Simulation summary

[GFN1-xTB (tight binding)] SnSi₃ (space group R3m, rhombohedral), +4.5% biaxial strain in the (0001) plane: volume = 25.8 Å³/atom
[DFT (PBEsol)] TaSiGe2 (space group P3m1): density of states within about 0.4 eV of the Fermi level = 0.590 states/eV per atom
[PBE+D3(BJ)] In₂B₄N₅As (space group P3m1, trigonal): formation energy = -0.24 eV/atom
[PBE+D3(BJ)] TiZrS3Se (space group P3m1): density = 4.139 g/cm³, mean distance to the nearest neighbour = 2.506 Å, lattice constant a = 3.538 Å, lattice constant c = 11.63 Å, mean distance from the Zr site to its 6 nearest neighbours = 2.538 Å
[BLYP+U] NiHgF₃ (space group Pm3̄m, cubic), spins alternating (110) planes (remark: doubtful: it includes the strain energy of another functional's geometry): energy relative to the ferromagnetic start = 9.29 meV per Ni atom
[DFT (r2SCAN)] Li7Mn4RhO12 (space group C2): density = 4.502 g/cm³, mean distance to the nearest neighbour = 1.962 Å, lattice constant a = 5.067 Å, lattice constant b = 8.582 Å, lattice constant c = 9.661 Å, β of the conventional cell = 98.49 °
[DFT (PBE)] GaAl5P5N (space group Cm): formation energy = -0.57 eV/atom
[DFT (r2SCAN)] TaNbP₂ (space group P1, triclinic): density = 8.801 g/cm³, mean distance to the nearest neighbour = 2.532 Å, lattice constant a = 4.708 Å, lattice constant b = 6.181 Å, lattice constant c = 7.443 Å
[DFT (PBEsol)] CaPbNb₂O₆ (space group Amm2, orthorhombic), -1.5% uniaxial strain along [100]: mean transverse strain = 0.482 %
[DFT (LDA)] GaBAsSb (space group R3m, rhombohedral), at 7.5 GPa: change in volume = -8.570 %
[DFT (LDA)] SnSi2C3 (space group I-4m2), -1.2% biaxial strain in the (001) plane: hole mass (harmonic mean over directions) = 0.474 m_e, energy relative to the unstrained cell = 4.078 meV/atom, mean in-plane stress, positive in tension = -4.729 GPa
[LAK] Ca₂TiSiO₆ (space group P4/mmm, tetragonal), +1% uniaxial strain along [110]: theoretical band gap = 2.30 eV
[DFT (PBEsol)] Pb₂SeTe (space group R3̄m, rhombohedral), +2% biaxial strain in the (0001) plane: volume = 31.4 Å³/atom
[HSE06@PBE] Ge₈SSe₄Te₃ (space group Pm, monoclinic): theoretical smallest direct gap = 0.882 eV
[PBEsol+D3] α-PbO (space group P4/nmm): volume = 19.0 Å³/atom; vs experiment: volume 19.63 Å³/atom (78 K, diffraction)
[MEAM (force field)] wurtzite aluminum nitride, -3% uniaxial strain along [11-20]: energy relative to the unstrained cell = 6.350 meV/atom, uniaxial stress, positive in tension = -6.811 GPa
[SCAN] Au₃Ag₂ (space group P4/mmm, tetragonal): theoretical band gap = 0.00 eV
[DFT (PBEsol)] AlIn₃N₂As₂ (space group Pm, monoclinic), -0.75% uniaxial strain along [100]: volume = 18.9 Å³/atom
[SevenNet-l3i5 (machine-learned potential)] LAO (space group P3m1, trigonal): volume = 13.8 Å³/atom; vs experiment: LaAlO3 (Pm-3m): volume 11.11 Å³/atom (diffraction)
[DFT (r2SCAN)] RbAgMnO₃ (space group Pna2₁, orthorhombic): net magnetic moment = 0.50 μB/atom
[DFT (PBE)] CoCu₂Al (space group Cmmm, orthorhombic): density of states within about 0.2 eV of the Fermi level = 0.597 states/eV per atom, mean Fermi velocity = 3.310 10⁵ m/s, spin polarisation near the Fermi level = -43.48 %, largest spin moment on one atom = 1.443 μB
[PET-OMat-S+D3(BJ) (machine-learned potential)] InGa₃Se₃S (space group P3m1, trigonal), at 2 GPa (remark: without LO-TO splitting): highest zone-center phonon frequency = 321 cm-1
[DFT (PBE)] ilmenite LN (remark: doubtful: it includes the strain energy of another functional's geometry): formation energy = -2.53 eV/atom; vs experiment: LiNbO3 (R3c): formation enthalpy -1338 kJ/mol
[rSCAN] hcp palladium (space group P6₃/mmc, hexagonal): volume = 15.0 Å³/atom; vs experiment: Pd (Fm-3m): volume 14.71 Å³/atom (diffraction)
[DFT (r2SCAN)] ScYN₂ (space group R3̄m, rhombohedral): volume = 13.0 Å³/atom
[DFT (LDA)] GaAlS3 (space group R32) (remark: without LO-TO splitting): highest zone-center phonon frequency = 404 cm-1
[DFT (PBE)] wurtzite zinc sulphide, started as wurtzite (remark: doubtful: the k-mesh, or the interpolation on it, may be too coarse): formation energy = -0.83 eV/atom; vs experiment: ZnS (sphalerite, F-43m): formation enthalpy -206 kJ/mol, or -1.068 eV/atom (298 K)
[DFT (LDA)] Sn2C3Si3 (space group Pm): theoretical band gap = 0.00 eV
[DFT (LDA)] ZrTa3Nb4N8 (space group P3m1): theoretical band gap = 0.00 eV
[DFT (PBEsol)] CoAg (space group P4mm, tetragonal): density of states within about 0.2 eV of the Fermi level = 0.994 states/eV per atom, spin polarisation near the Fermi level = -67.92 %, largest spin moment on one atom = 1.719 μB
[DFT (PBE)] TiS (space group P63/mmc), +0.5% uniaxial strain along [0001]: density of states within about 0.2 eV of the Fermi level = 0.597 states/eV per atom, mean Fermi velocity = 2.671 10⁵ m/s, energy relative to the unstrained cell = 0.204 meV/atom, uniaxial stress, positive in tension = 1.158 GPa
[DFT (PBEsol)] TiNb₂CN₂ (space group P3̄m1, trigonal) (remark: doubtful: it includes the strain energy of another functional's geometry): formation energy = -1.41 eV/atom